How well do first-principles methods describe C4H9NaO7 (P-1)?

Volume. Calculations give 9.04 Å³/atom with r2SCAN+rVV10. Measurements give 9.51 Å³/atom (25 K, diffraction) and 9.43 Å³/atom (15 K, diffraction).